Calculated properties

MgCdGe2P4 (I-4) by LMBJ -> hole effective mass (harmonic mean over directions) 0.354 m₀
TiNbGa2As2 (P4mm) by DFT (LDA) -> electronic DOS in a window of about ±0.2 eV centered on the Fermi energy 0.476 states/eV per atom
Ti₂Ge₃C₅ (No. 156) by DFT-r2SCAN -> D_calc 5.002 g/cc, mean nearest-neighbour (NN) spacing 1.993 angstrom, unit cell dimension a 3.285 angstrom, unit-cell parameter c 13.28 angstrom, mean distance d_avg of the 4 nearest atoms from the Ge site 1.997 angstrom
HZO (No. 7) by DFT-r2SCAN -> enthalpy of formation -3.8 eV per atom
CuNi₂Y₂ (No. 71) by DFT-PBEsol -> mean atomic volume 17 Å³ per atom
BiHfTi₂ (No. 123) by DFT (LDA) -> mean atomic volume 19 Å³ per atom
CuO (P42/mmc), +2.4% uniaxial strain along [001] by DFT (LDA) -> mean atomic volume 10 Å³ per atom; vs experiment: unstrained CuO (C2/c): volume 9.85 Å³/atom (diffraction)
AlGaInAs₃ (No. 20) by DFT (LDA) -> enthalpy of formation -0.3 eV per atom
Mg₂CaSb₂ (No. 164), biaxially strained by +1% in the (0001) plane by DFT (LDA) -> hole effective mass (harmonic mean over directions) 0.197 m₀
PbCs₂Cl₂Br₂ (No. 139) by DFT-PBEsol -> hole effective mass (harmonic mean over directions) 0.355 m₀, Hill-averaged shear modulus G_H 6.81 GPa, modulus of elasticity (Hill average) 18.04 GPa, C11 42.63 GPa, C12 5.37 GPa
Na2AgCl3 (Immm) by PBEsol+D3(BJ) -> hole effective mass (harmonic mean over directions) 1.346 m₀, Hill-averaged shear modulus G_H 14.64 GPa, modulus of elasticity (Hill average) 39.04 GPa, ν (Hill average) 0.334, polycrystalline longitudinal sound velocity 4.056 km/s
LuSc3S4F4 (I4mm), +1.5% biaxial strain in the (110) plane by DFT-PBEsol -> total energy per atom referenced to zero strain 3.780 meV atom⁻¹, half-trace of the in-plane stress tensor (compression negative) 2.824 GPa
Cd₂KRbCl₄Br₂ (No. 139) by HLE17 (remark: doubtful) -> hole effective mass (harmonic mean over directions) 1.892 m₀
Cr₃N (No. 182), biaxially strained by -4.5% in the (0001) plane by DFT-r2SCAN -> unit cell dimension a 4.424 angstrom, unit-cell parameter c 4.501 angstrom, D_calc 7.399 g/cc, mean nearest-neighbour (NN) spacing 1.876 angstrom, minimum first-shell coordination distance d_min of Cr 1.876 angstrom, longest Cr bond length in the first coordination shell 1.876 angstrom
GaCuPtIr (No. 216) by DFT-PBEsol -> enthalpy of formation -0.3 eV per atom
LuCsO₂ (No. 166) by DFT-PBEsol -> mean atomic volume 17 Å³ per atom
Si₃Sb₄ (No. 227) by PBEsol+D3(BJ) -> electronic DOS in a window of about ±0.4 eV centered on the Fermi energy 0.575 states/eV per atom
bismuth antimonate (No. 8) by DFT-PBEsol -> static k value 18; vs experiment: BiSbO4 (C2/c): static permittivity 19.3 (powder, microwave dielectric measurement)
Co₃YB₂ (No. 191) by TM -> mean atomic volume 11 Å³ per atom; vs experiment: volume 11.01 Å³/atom (diffraction)
wolframite nickel tungstate, biaxially strained by -1% in the (001) plane by r2SCAN+rVV10 (remark: not the ground state) -> mean atomic volume 10 Å³ per atom; vs experiment: unstrained NiWO4 (P2/c): volume 10.65 Å³/atom (diffraction)
Ir₄Fe (No. 166) by HSE03 -> calculated E_g 0.0 eV
CaPdAu4 (F-43m) by DFT-r2SCAN -> lowest optical phonon frequency at Γ (imaginary shown as negative) 34.37 cm⁻¹
GaInCu₂O₄ (No. 12) by EV93 (remark: doubtful) -> hole effective mass (harmonic mean over directions) 2.989 m₀
Hf2NbRu2Cu (P4mm) by BEEF-vdW -> electronic DOS in a window of about ±0.2 eV centered on the Fermi energy 0.453 states/eV per atom
Bi₃Ni₂In₄Ag₂Sb (No. 5) by BEEF-vdW (remark: doubtful: the cell and its end members may not have kept one structure) -> mixing enthalpy with respect to F222 AgIn₂NiBi₂ and F222 AgIn₂NiSb₂ -2.998 meV atom⁻¹
Heusler Co2MnGa (Fm-3m), +3% uniaxial strain along [111] by LAK -> net magnetic moment μ 1.4 Bohr magnetons per atom; vs experiment: unstrained Co2MnGa (L21, Fm-3m): saturation moment per atom 1.01 μB (spontaneous magnetisation at 4.2 or 5 K)
ZnCd₃S₄ (No. 160) by DFT-r2SCAN -> mean atomic volume 24 Å³ per atom
AlLaCO (No. 186) by DFT-r2SCAN -> effective mass of electrons 0.54 m₀
Au3Cu (Pm-3m), +2% biaxial strain in the (110) plane, other dimensions held by DFT-HSE06 -> calculated E_g 0.0 eV; vs experiment: unstrained Au3Cu (ordered L1_2, Pm-3m): band gap 0 eV (metallic, no gap)
Zn₃RuCu₂Ti₆ (No. 65) by AM05 (remark: doubtful: it includes the strain energy of another functional's geometry) -> enthalpy of formation -0.2 eV per atom
Zn₄Mg₂Se₅Te (No. 156) by DFT-r2SCAN -> hole effective mass (harmonic mean over directions) 0.341 m₀
Al₃ScN₄ (No. 38), uniaxially strained by -1.6% along [010] by PET-OMAD-S (machine-learned potential) -> mean atomic volume 11 Å³ per atom